DFT-HSE06 run on tungsten dichloride dioxide (space group Cc, no. 9), free-standing 2D crystal, 1 layer thick finished: calculated smallest direct gap = 3.388 eV [measured: bulk WO2Cl2 (Cc): band gap 2.8 eV (UV-vis diffuse reflectance)]
DFT-HSE06 run on Ag2GeS3 (space group Cc, no. 9) finished: calculated smallest direct gap = 1.573 eV [measured: Ag2GeS3 (Cmc21): smallest direct gap 2.13 eV (powder, UV-vis diffuse reflectance)]